formula; symmetry; theory; vibrationally corrected PBEsol equilibrium volume at 300 K [Å^3/atom]; observed
L10 MnPd; -; PBEsol, at 300 K with vibrations; 13.99; volume 14.84 Å³/atom (diffraction)
CaN₂Ta; R-3m; PBEsol, at 300 K with vibrations; 11.93; -